{"formula": "trigonal GaPbIO6", "sg": "#149", "case": "+1% biaxial (0001) strain at constant perpendicular cell length", "xc": "GW (G₀W₀@HSE06)", "calculated minimum direct band gap [eV]": 4.729}
{"formula": "wurtzite boron phosphide", "sg": "#186", "case": "+1.5% biaxial (10-10) strain at constant perpendicular cell length", "xc": "r2SCAN0", "calculated minimum direct band gap [eV]": 4.341, "strain-induced change in total energy [meV atom⁻¹]": 7.426, "mean in-plane stress σ_∥ (positive = tensile) [GPa]": 7.031, "measured": "BP (F-43m): smallest direct gap = 4.25 eV (film, photo- and electroreflectance)"}
{"formula": "cubic rubidium magnesium chloride", "xc": "HSE", "calculated minimum direct band gap [eV]": 6.029}
{"formula": "hexagonal YHI2", "sg": "#194", "xc": "HSE12s", "calculated minimum direct band gap [eV]": 3.921}
{"formula": "monoclinic ordered Ga0.25Al0.75N", "sg": "#12", "xc": "r²SCAN", "calculated minimum direct band gap [eV]": 4.234, "measured": "Ga0.25Al0.75N (alloy, P63mc): band gap = 5.2 eV (film, doped, 295 K, photoluminescence)"}
{"formula": "trigonal K3InNb2O8", "sg": "#164", "xc": "r2SCAN+D3(BJ)-ATM", "calculated minimum direct band gap [eV]": 4.977}
{"formula": "CsCaH2F", "sg": "P4/mmm", "xc": "DD-PBE0", "calculated minimum direct band gap [eV]": 5.644}
{"formula": "orthorhombic BaAg2P4", "sg": "#70", "xc": "HSEsol", "calculated minimum direct band gap [eV]": 0.919}
{"formula": "cubic LiZrPdGa", "sg": "#216", "xc": "PBE0", "calculated minimum direct band gap [eV]": 2.278}
{"formula": "trigonal magnesium hexafluorostannate (MgSnF6)", "sg": "#149", "xc": "PBEsol+D3(BJ)", "calculated minimum direct band gap [eV]": 5.270}
{"formula": "rhombohedral MgAl2TiO6", "sg": "#146", "xc": "GW (G₀W₀@HSE06)", "calculated minimum direct band gap [eV]": 6.558}
{"formula": "gallium antimonide (GaSb)", "case": "biaxial ε_∥ = -1.5%, (110) plane", "xc": "M05", "calculated minimum direct band gap [eV]": 1.598, "measured": "unstrained GaSb (F-43m): band gap = 0.68 eV (300 K)"}